Relaxed structures from a DFT study of interstitial C in CdS (P63mc)

They can include metastable forms and reference structures, such as a clean host or a free molecule. Learned potentials proposed many of the starting structures, and made any amorphous part.

A periodic cell (CCd24S24, atomic moments summing to 1.1 μB), relaxed in r2SCAN+rVV10 with forces of up to 0.13 eV/Å left:
49
Lattice="8.2872 0 -6.7361 -4.1436 7.1769 -6.7361 4.1436 7.1769 6.7361" pbc="T T T"
S 1.586 6.331 -10.204
S 4.206 4.782 -7.731
S 6.244 8.396 -7.565
S 2.134 8.511 -7.475
Cd 2.13 6.009 -6.972
Cd 4.204 2.423 -6.813
Cd 6.234 5.974 -6.809
Cd -2.06 6.024 -6.713
Cd 4.239 9.676 -6.715
Cd 6.416 13.074 -6.745
C 6.758 12.879 -4.601
S 2.116 6.032 -4.375
S 4.12 2.532 -4.273
S 8.348 2.454 -4.255
S 6.255 6.02 -4.263
S 8.398 9.479 -4.265
S -1.933 6.045 -4.204
S 0.013 9.577 -4.221
S 4.202 9.594 -4.191
Cd 8.458 11.895 -3.569
Cd 2.101 8.368 -3.461
Cd 2.147 1.215 -3.392
Cd 0.122 4.805 -3.44
Cd 8.326 4.845 -3.408
Cd 4.144 4.913 -3.426
Cd -2.057 8.411 -3.35
Cd 6.293 8.401 -3.389
Cd 6.224 1.666 -3.237
Cd 3.799 11.829 -3.19
S 0.155 11.904 -0.956
S 2.112 1.214 -0.863
S 0.037 4.792 -0.897
S 4.19 4.817 -0.893
S 8.394 4.849 -0.877
S 2.129 8.346 -0.921
S 6.266 8.389 -0.86
S 10.401 8.32 -0.822
S 4.129 11.912 -0.709
Cd 0.016 2.403 -0.071
Cd 2.102 5.978 -0.06
Cd 6.291 5.984 -0.082
Cd 0.078 9.543 -0.058
Cd 4.139 2.449 -0.003
Cd 4.17 9.496 0.022
S 2.097 6.003 2.467
S 6.169 6.027 2.452
S 4.199 9.568 2.546
Cd 4.133 4.794 3.274
Cd 2.163 8.349 3.395

A periodic cell (CCd24S24, atomic moments summing to 1.2 μB), relaxed in r2SCAN+rVV10 with forces of up to 0.13 eV/Å left:
49
Lattice="8.2872 0 -6.7361 -4.1436 7.1769 -6.7361 4.1436 7.1769 6.7361" pbc="T T T"
Cd 4.267 4.778 -9.991
Cd 2.182 8.437 -9.956
S 6.2 8.359 -7.575
S 4.223 4.743 -7.462
S 2.098 8.389 -7.425
Cd 8.087 2.288 -6.659
Cd -2.058 6.023 -6.724
Cd 2.15 5.974 -6.673
Cd 6.303 5.994 -6.692
Cd -0.007 9.591 -6.68
Cd 4.183 9.586 -6.633
Cd 4.305 2.394 -6.494
Cd 6.318 13.247 -6.488
S 8.287 9.704 -4.399
S -2.03 6.027 -4.186
S 6.343 6.039 -4.153
S 8.329 2.488 -4.123
S 2.157 6.018 -4.126
S 0.061 9.614 -4.134
S 4.249 9.594 -4.094
S 4.206 2.416 -3.993
S 6.32 13.2 -3.989
Cd 0.04 4.837 -3.387
Cd -2.045 8.424 -3.376
Cd 2.113 1.202 -3.251
Cd 4.268 4.855 -3.338
Cd 2.145 8.423 -3.331
Cd 6.385 8.429 -3.316
Cd 4.2 11.999 -3.316
Cd 8.412 4.872 -3.239
S 9.684 7.883 -1.783
S -0.035 4.672 -0.868
S -0.005 12.097 -0.886
S 4.274 4.801 -0.808
S 2.099 8.382 -0.767
S 6.353 8.44 -0.784
S 4.179 12.031 -0.783
S 2.013 1.266 -0.73
S 8.417 4.79 -0.702
C 10.348 8.359 -0.329
Cd 2.075 5.864 -0.211
Cd -0.046 9.678 -0.201
Cd 4.253 9.605 -0.111
Cd 6.33 6.039 0.012
S 2.116 5.919 2.316
Cd 2.177 8.441 2.528
S 4.321 9.651 2.45
S 6.298 6.033 2.558
Cd 4.182 4.879 3.309

A periodic cell (CCd24S24, charge -1, atomic moments summing to 0.6 μB), relaxed in r2SCAN+rVV10 with forces of up to 0.13 eV/Å left:
49
Lattice="8.2872 0 -6.7361 -4.1436 7.1769 -6.7361 4.1436 7.1769 6.7361" pbc="T T T"
Cd 6.135 8.381 -10.201
Cd 4.068 4.85 -10.065
S -0.75 8.146 -7.679
S 6.277 8.28 -7.642
S 3.948 4.856 -7.531
S 2.371 8.498 -7.539
Cd 1.819 6.143 -6.78
Cd 4.109 2.487 -6.661
Cd 6.099 5.919 -6.745
Cd 8.277 9.47 -6.681
Cd 4.407 9.655 -6.69
S 8.22 2.428 -4.273
S -2.18 5.989 -4.297
S 1.976 6.031 -4.223
S 6.136 5.985 -4.196
S 4.14 9.639 -4.164
S 8.218 9.612 -4.156
S 3.956 2.365 -4.146
S -0.02 9.63 -4.136
S 6.125 13.247 -4.126
Cd 4.034 4.77 -3.418
Cd 8.227 4.78 -3.378
Cd -0.109 4.86 -3.364
Cd 2.063 8.41 -3.368
Cd 6.124 1.32 -3.317
Cd 6.167 8.37 -3.338
Cd 10.276 8.422 -3.271
Cd 4.084 12.025 -3.255
C 1.675 0.833 -0.942
S 4.085 5.017 -0.877
S -0.1 4.738 -0.825
S 8.21 4.835 -0.833
S 2.062 8.372 -0.828
S 6.2 8.456 -0.813
S 10.319 8.475 -0.753
S -0.36 11.802 -0.803
S 3.952 11.935 -0.745
Cd 1.676 13.112 -0.157
Cd 0.26 2.263 -0.126
Cd 1.916 5.989 0.012
Cd 6.194 6.092 0.014
Cd 4.11 9.574 0.049
Cd 10.208 6.107 0.072
Cd 4.595 2.813 0.151
S 6.134 5.931 2.527
S 1.987 6.048 2.55
S 4.041 9.617 2.576
Cd 4.035 4.838 3.434
Cd 5.957 8.268 3.513

A periodic cell (CCd24S24), relaxed in DD-RSH-CAM with forces of up to 0.13 eV/Å left:
49
Lattice="8.2872 0 -6.7361 -4.1436 7.1769 -6.7361 4.1436 7.1769 6.7361" pbc="T T T"
S 1.611 6.297 -9.981
S 4.252 4.771 -7.708
S 6.261 8.397 -7.57
S 2.128 8.552 -7.478
Cd 2.126 6.005 -7.114
Cd 6.279 5.979 -6.811
Cd -2.079 6.016 -6.71
Cd 4.255 9.669 -6.728
Cd 6.317 13.144 -6.623
S 2.115 6.025 -4.469
C 6.726 12.913 -4.46
S 4.12 2.516 -4.288
S 6.273 6.004 -4.266
S 8.413 9.48 -4.273
S 8.353 2.446 -4.248
S -1.92 6.041 -4.203
S 0.025 9.605 -4.209
S 4.22 9.582 -4.201
Cd 0.15 4.795 -3.483
Cd 4.128 4.917 -3.491
Cd 2.107 8.337 -3.512
Cd 8.486 11.886 -3.535
Cd 2.163 1.191 -3.394
Cd 8.35 4.845 -3.4
Cd -2.036 8.404 -3.357
Cd 6.314 8.391 -3.404
Cd 6.212 1.701 -3.233
Cd 3.741 11.797 -3.199
S 2.126 8.351 -0.961
S 2.123 1.207 -0.863
S 0.061 4.789 -0.93
S 4.175 4.817 -0.946
S 8.383 4.853 -0.864
S 6.269 8.38 -0.872
S 0.064 11.954 -0.881
S 10.419 8.338 -0.818
S 4.086 11.887 -0.723
Cd 0.041 2.417 -0.071
Cd 2.11 5.991 -0.083
Cd 6.256 5.971 -0.1
Cd 0.093 9.559 -0.073
Cd 8.347 9.592 -0.091
Cd 4.128 2.473 0.01
Cd 4.169 9.476 0.011
S 2.102 6.005 2.447
S 6.144 6.007 2.443
S 4.215 9.547 2.537
Cd 4.106 4.81 3.35
Cd 2.172 8.344 3.394
